DFT results

With LAK, we obtain for ordered Hf0.4Zr0.6O2 (R-3m, rhombohedral) ([0001] axis strained by -3%, remaining dimensions unchanged) a calculated smallest direct gap of 4.411 eV.
Calculations on n = 2 Ruddlesden–Popper Ba3Zr2O7 (with the lattice vectors of Sr3Zr2O7) with DFT-PBEsol yield a calculated smallest direct gap of 3.075 eV.
Calculations on YAlSi2O7 (C2/m, monoclinic) (with the lattice vectors of YScSi2O7) with DFT-HSE06 yield a calculated smallest direct gap of 5.858 eV.
With GW (G0W0 from PBE), we obtain for ordered Hf0.5Ti0.5S2 (P-3m1, trigonal) (biaxially strained by -1% in the (0001) plane) a calculated smallest direct gap of 1.550 eV.
With GW (G0W0 from PBE), we obtain for lead titanium oxide (PbTiO3) (Amm2, orthorhombic) a calculated smallest direct gap of 4.328 eV.
With HSE06@PBE, we obtain for GeSn2N4 (P21/m, monoclinic) (uniaxial strain ∥ [001]: +1%) a calculated smallest direct gap of 1.782 eV.
Calculations on ordered Cd0.5Zn0.5S0.5Se0.5 (P3m1, trigonal) with PBE0 yield a calculated smallest direct gap of 2.394 eV. When Cd0.5Zn0.5S0.5Se0.5 (wurtzite, P63mc) is measured, the band gap is 2.43 eV (film, 300 K, optical transmission).
Calculations on cubic strontium titanium oxide (biaxially strained by +2% in the (001) plane) with DFT-HSE06 yield a calculated smallest direct gap of 3.589 eV. As measured, unstrained SrTiO3 (Pm-3m) has a smallest direct gap of 3.74 eV (photoelectrolysis quantum efficiency).